The (11-20) face of hexagonal RuCo<sub>3</sub> (space group P-6m2) (3.8 Å film) was studied in HSE06 (remark: doubtful), where its work function equals 4.43 eV. orthorhombic UCdO<sub>4</sub> (space group Cmmm) was studied in LDA+SOC, where its volume equals 13.6 Å³/atom. When it is measured, the volume is 14.09 Å³/atom (diffraction). Substitutional Ca on the La site in orthorhombic La<sub>2</sub>Rh<sub>3</sub>AuSb<sub>4</sub> (space group C222) (1 in 6) was studied in r²SCAN, where its substitution energy equals 1.17 eV. Within PBEsol, the (110) face of monoclinic MnFe<sub>2</sub>Ni<sub>3</sub> (space group C2/m) (9.3 Å film) (remark: doubtful: the cells may be in different spin or electronic states, so their differences needn't come from the stated change) is found to have a surface energy of 2.86 J/m2. Within SOGGA, the (101) face of tetragonal Mg<sub>5</sub>Zn<sub>4</sub>Al<sub>4</sub> (space group I4/m) (3.8 Å film) (remark: doubtful: it includes the strain energy of another functional's geometry) is found to have a surface energy of 1.10 J/m2. tetragonal Sc<sub>4</sub>Ga<sub>2</sub>O (space group I4/mmm) was studied in SevenNet-l3i5 (machine-learned potential), where its bulk modulus equals 87 GPa. The (110) face of monoclinic KAg<sub>3</sub>Te<sub>2</sub> (space group C2/m) (8.6 Å film) was studied in PBEsol+D3(BJ), where its calculated band gap equals 0.94 eV. Within PBEsol, a neutral Pt-on-Ag antisite defect (next to 2 Ag and 10 Pt) in orthorhombic Pt<sub>13</sub>Ag<sub>3</sub> (space group Amm2) (32-atom cell) is found to have a density of states within about 0.4 eV of the Fermi level of 1.290 states/eV per atom. Cu2MnZrS4 (space group Fmm2) was studied in HSE06, where its calculated widest gap near the Fermi level equals 2.298 eV, its calculated gap between filled and empty levels equals 2.298 eV and its largest spin moment on one atom equals 4.286 μB. Within LDA, a neutral Se monovacancy (next to 1 In and 2 Sb) in a sheet of InSbSe<sub>3</sub> (20-atom cell) is found to have an electron affinity of 5.06 eV. A neutral Si-on-Fe antisite defect (14-fold site) in orthorhombic Fe<sub>12</sub>B<sub>5</sub>Si (space group Immm) (36-atom cell, from the pure elements) was studied in HSE06 (remark: doubtful: it includes the strain energy of another functional's geometry), where its formation energy equals 1.21 eV. Within LDA, the (101) surface of Sc3Zn2In (space group P4/mmm) (9.5 Å film) (remark: doubtful: it includes the strain energy of another functional's geometry) is found to have a surface energy of 1.69 J/m2. Ti substituting for Si (site 3 of 3) in open-framework Si (Si24) (space group Cmcm) (1 in 36) was studied in DD-RSH-CAM, where its calculated widest gap near the Fermi level equals 0.929 eV and its calculated gap between filled and empty levels equals 0.929 eV. When undoped Si (open-framework Si24, Cmcm) is measured, the band gap is 1.3 eV (quasidirect). tetragonal Cs<sub>2</sub>AgCuBr<sub>6</sub> (space group I4/mmm) was studied in PET-OMat-S (machine-learned potential), where its bulk modulus equals 11 GPa. Within vdW-DF, monoclinic RhSe<sub>2</sub>O<sub>8</sub> (space group C2/m) is found to have a largest spin moment on one atom of 0.524 μB. The (110) face of monoclinic Pt<sub>5</sub>Ge<sub>2</sub> (space group C2/c) (9.9 Å film) was studied in PBEsol, where its surface energy equals 1.85 J/m2.